{"compound": "Zn6SeTe5", "space_group": "P3m1", "system": "uniaxially strained by +2% along [1-100]", "method": "PET-OMAD-S+D3(BJ) (machine-learned potential)", "cell volume per atom [Å3/atom]": 26.3}
{"compound": "NiAuSn8", "space_group": "C222", "method": "r2SCAN meta-GGA", "cell volume per atom [Å3/atom]": 24.1}
{"compound": "In2GeSiO7", "space_group": "Cm", "system": "ε_biax = +2.4% in the (001) plane", "method": "GGA-PBEsol", "cell volume per atom [Å3/atom]": 12.8}
{"compound": "Ga2SbAs", "space_group": "P3m1", "method": "GGA-PBE", "cell volume per atom [Å3/atom]": 26.9}
{"compound": "MnFe", "space_group": "Pm-3m", "system": "uniaxially strained by -3% along [111]", "method": "MEAM (force field)", "cell volume per atom [Å3/atom]": 11.8}
{"compound": "Cd2SeTe", "space_group": "R-3m", "system": "ε_biax = -2.4% in the (0001) plane", "method": "PET-MAD-S 1.6 (machine-learned potential)", "cell volume per atom [Å3/atom]": 24.8}
{"compound": "TaTiRu2Rh2Co2", "space_group": "Pmmm", "system": "-1.2% biaxial strain in the (001) plane", "method": "GGA-PBEsol", "cell volume per atom [Å3/atom]": 13.0}
{"compound": "SnC3", "space_group": "P-4m2", "method": "PET-OMat-S (machine-learned potential)", "cell volume per atom [Å3/atom]": 10.4}
{"compound": "B2 MgAg", "space_group": "Pm-3m", "method": "GGA-PBEsol", "cell volume per atom [Å3/atom]": 17.8, "measured": "volume = 17.64 Å³/atom (diffraction)"}
{"compound": "AlB2-type HfB2", "space_group": "P6/mmm", "system": "+0.8% uniaxial strain along [0001]", "method": "DFT-LDA", "cell volume per atom [Å3/atom]": 9.6, "measured": "unstrained HfB2 (P6/mmm): volume = 9.90 Å³/atom (diffraction)"}
{"compound": "L12 Pt3Zn", "space_group": "Pm-3m", "method": "PW91", "cell volume per atom [Å3/atom]": 15.2, "measured": "volume = 14.75 Å³/atom (diffraction)"}
{"compound": "Al2NP", "space_group": "R3m", "system": "ε_biax = -3% in the (0001) plane", "method": "MACE-MPA-0 (machine-learned potential)", "cell volume per atom [Å3/atom]": 14.5}